Formula & Space group & Case & Functional & Remark & Volume [A^3/atom] & experiment \\
\hline
AuMo$_4$C$_2$As & P$\bar{6}$m2, No. 187 & - & SCAN & - & 13.5 & - \\
ordered ZrHfSi$_{0.25}$Ge$_{0.75}$ & I4mm, No. 107 & - & PBEsol & - & 19.2 & - \\
In3GaAs4 & P-4m2 & +0.75% biaxial strain in the (110) plane & PET-OMAD-S (machine-learned potential) & - & 27.0 & - \\
Lu$_4$Ba$_3$O$_9$ & R32, No. 155 & - & r²SCAN & - & 16.2 & Lu4Ba3O9 (R3): volume = 16.24 Å³/atom (diffraction) \\
nickel monoaluminide & Amm2, No. 38 & - & HSE06 & - & 13.7 & NiAl (Pm-3m): volume = 11.96 Å³/atom (diffraction) \\
MgSrSe$_2$ & R$\bar{3}$m, No. 166 & - & PBEsol & - & 24.7 & - \\
YLaO$_4$ & P1, No. 1 & - & HSE06 & - & 14.2 & - \\
ZnPd$_4$La & Cmmm, No. 65 & biaxially strained by -1.5% in the (100) plane & TM & - & 17.5 & - \\
rutile vanadium(IV) oxide & - & - & PET-OMat-S (machine-learned potential) & doubtful: it relaxed to a cell whose proportions differ from the given one's by over 8% & 10.3 & volume = 9.77 Å³/atom (diffraction) \\
KMg$_4$SbBi$_2$ & P4/mmm, No. 123 & uniaxially strained by +2.4% along [001] & WC & - & 31.6 & - \\
Co$_3$Cr & Pm$\bar{3}$m, No. 221 & - & rVV10 & - & 10.7 & - \\
TiCo2ZnGe2 & P-3m1 & - & MACE-MPA-0 (machine-learned potential) & - & 13.4 & - \\
ordered Sc$_{0.25}$Ga$_{0.25}$Al$_{0.5}$N & P2/m, No. 10 & - & r²SCAN & - & 9.4 & - \\
AlScYN$_3$ & P3m1, No. 156 & uniaxially strained by +0.8% along [1$\bar{1}$00] & PET-OMAD-S (machine-learned potential) & - & 11.2 & - \\
In$_4$HgAs$_4$Se & R3m, No. 160 & - & HISS & - & 28.1 & - \\
TlPSSe$_2$ & Immm, No. 71 & - & r²SCAN+SOC & - & 27.7 & - \\
ordered Ta$_{2.5}$Nb$_{1.5}$Pt & Amm2, No. 38 & - & r²SCAN & - & 17.4 & - \\
Ca2La4Sn2CN & I4/mmm & - & SCAN+rVV10 & - & 26.2 & - \\
CaIrO3-type magnesium metagermanate & - & - & r²SCAN & - & 9.1 & MgGeO3 (C2/c): volume = 10.88 Å³/atom (293 K, diffraction) \\
Ti3MoWAl & I4/mmm & - & PET-MAD-S 1.6 (machine-learned potential) & - & 16.1 & - \\
Al$_2$NP & P3m1, No. 156 & - & r²SCAN & - & 15.0 & - \\
Zn$_2$RuSc & I4/mmm, No. 139 & - & PET-OMAD-S (machine-learned potential) & - & 14.7 & - \\
PtPd$_2$NiV$_8$ & C2/m, No. 12 & - & r²SCAN & - & 13.4 & - \\
MgBi2O6 & P42/mnm & +2% uniaxial strain along [001] & optB88-vdW & - & 13.5 & - \\
Pb$_3$CdSe$_2$STe & Cm, No. 8 & - & HSE06 & - & 32.1 & - \\
Al$_4$CuIr$_2$Pt & P4mm, No. 99 & - & r²SCAN & - & 13.5 & - \\
VHf$_3$C$_4$ & Pm$\bar{3}$m, No. 221 & - & PET-OMAD-S (machine-learned potential) & - & 11.4 & - \\
zinc-blende cadmium(II) selenide & F$\bar{4}$3m, No. 216 & biaxially strained by +2.4% in the (110) plane & Stillinger-Weber (force field) & - & 28.6 & unstrained CdSe (P63mc): volume = 28.05 Å³/atom (diffraction) \\
HfTiTe4 & P2/m & at 3 GPa & r²SCAN+D3(BJ) & - & 26.6 & - \\
NbRh & P21/m & - & optB86b-vdW & - & 15.9 & NbRh (P4/mmm): volume = 15.38 Å³/atom (diffraction) \\
YNaSeTe & R3m, No. 160 & - & PBEsol & - & 27.6 & - \\
Hf$_2$N$_2$S & P6$_3$/mmc, No. 194 & - & PET-MAD-S 1.6 (machine-learned potential) & - & 14.2 & - \\